First-principles data

Ta$_2$W$_3$CN$_4$ (space group No. 38) by optB88-vdW => DOS within ~0.2 eV of E$_F$ 0.332 states/eV per atom
Ta$_2$Ru$_2$CN$_3$ (space group No. 156) by optB88-vdW => DOS within ~0.2 eV of E$_F$ 0.629 states/eV per atom
SbVN2Cl2, sheet, -1.6% biaxial strain in its plane by PBEsol (remark: doubtful) => work function φ 5.66 eV
GeSb$_2$Se$_2$Te$_2$ (space group No. 166) by PBE (remark: without LO-TO splitting) => highest Γ-point phonon frequency 163 cm-1
hydrogen chloride (space group No. 107), at a pressure of 3 GPa by LDA => volume per atom 13.7 Å^3/atom [observed: HCl (Cmc21) at ambient pressure: volume = 19.77 Å³/atom (diffraction)]
AgCuAl$_2$ (space group No. 164) by PBEsol => lowest optical phonon frequency at Γ (imaginary shown as negative) 119.3 cm-1
InGaAlP$_3$ (space group No. 156), (0001) in-plane biaxial strain of +2%, no out-of-plane cell relaxation by PBEsol => ⟨d$_{NN}$⟩ 2.409 Å, minimum distance from Ga to its nearest neighbors 2.382 Å, distance from gallium to the furthest atom in its first coordination sphere 2.442 Å
lithium fluoride, uniaxial strain ∥ [001]: +0.8% by GW (G0W0@LDA) => calculated direct band gap 14.02 eV [observed: unstrained LiF (Fm-3m): band gap = 14.0 eV (approximate value)]
TiSiN$_2$O (space group No. 9) by PBEsol (remark: doubtful) => effective mass of electrons 4.54 m_e
InGa$_2$N$_2$Sb (space group No. 156) by r2SCAN+rVV10 => DOS within ~0.2 eV of E$_F$ 0.208 states/eV per atom
K$_4$OI$_2$ (space group No. 139), -2% equibiaxial strain in (100) by PBE => c lattice constant 17.38 Å, calculated density 2.864 g/cm3, ⟨d$_{NN}$⟩ 2.881 Å, minimum distance from I to its nearest neighbors 3.554 Å, distance from iodine to the furthest atom in its first coordination sphere 3.772 Å, lattice strain perpendicular to the (100) planes 1.020 %
CsRbOs$_4$O$_{12}$ (space group No. 119), -3% equibiaxial strain in (001) by MACE-MPA-0 (machine-learned potential) (remark: doubtful) => total energy per atom referenced to zero strain 16.14 meV atom⁻¹, direction-averaged in-plane stress σ$_{ip}$ (positive for tension) -5.905 GPa
ordered Mg$_{0.5}$Zn$_{0.5}$Cl$_2$ (space group No. 65) by PBE+D3 => volume per atom 21.8 Å^3/atom
LiBaAs (space group No. 187), +2.4% equibiaxial strain in (0001) by RPBE => volume per atom 30.1 Å^3/atom
Sr2PbZrO6 (space group Fm-3m), at 7.5 GPa by SevenNet-0 (machine-learned potential) => lowest optical phonon frequency at Γ (imaginary shown as negative) -200.8 cm-1
CdMg2ZnO4 (space group Pm), +2.25% shear strain between [010] and [001] by HSE06@PBE => calculated bandgap energy 2.96 eV
Al2PAs (space group Pm) by PBEsol => lowest optical phonon frequency at Γ (imaginary shown as negative) 68.87 cm-1
BiFeO3 (space group P4mm) by rev-vdW-DF2 (remark: not the ground state) => DOS within ~0.2 eV of E$_F$ 0.317 states/eV per atom, spin polarization around the Fermi energy -30.69 %, largest atomic spin magnetic moment 3.747 μ_B [observed: BiFeO3 (rhombohedrally distorted perovskite, R3c): ordered moment = 4.11 μB (single crystal, for Fe)]
Ga$_4$AlAs$_4$Sb (space group No. 44), uniaxial strain ∥ [001]: -2.4% by PBE+D4 => volume per atom 23.7 Å^3/atom
AuCu$_5$Sn$_6$ (space group No. 164), (10-10) in-plane biaxial strain of +3%, no out-of-plane cell relaxation by PBEsol => DOS within ~0.4 eV of E$_F$ 0.348 states/eV per atom, total energy per atom referenced to zero strain 19.13 meV atom⁻¹, direction-averaged in-plane stress σ$_{ip}$ (positive for tension) 5.251 GPa
Pb3ZrTi2O9 (space group P4/mmm) by PBE0 => calculated direct band gap 3.760 eV
Bi2O2Se (space group I4/mmm), +4.5% uniaxial strain along [001], other dimensions held by GW (G0W0@PBE) => calculated bandgap energy 1.09 eV
Ti$_6$AlSiC$_4$ (space group No. 187), +3% equibiaxial strain in (0001) by MS2 => DOS within ~0.4 eV of E$_F$ 0.289 states/eV per atom
CaMoTe2Cl (space group I-4m2) by PET-OMat-S (machine-learned potential) (remark: doubtful: it relaxed to a cell whose proportions differ from the given one's by over 8%) => elastic modulus C$_{44}$ 4.65 GPa, Poisson's ratio ν$_H$ in the Hill approximation 0.373, speed of sound (longitudinal, polycrystalline) 2.892 km s⁻¹, shear sound speed (polycrystalline) 1.301 km s⁻¹, elastic Debye temperature θ$_D$ 138.3 K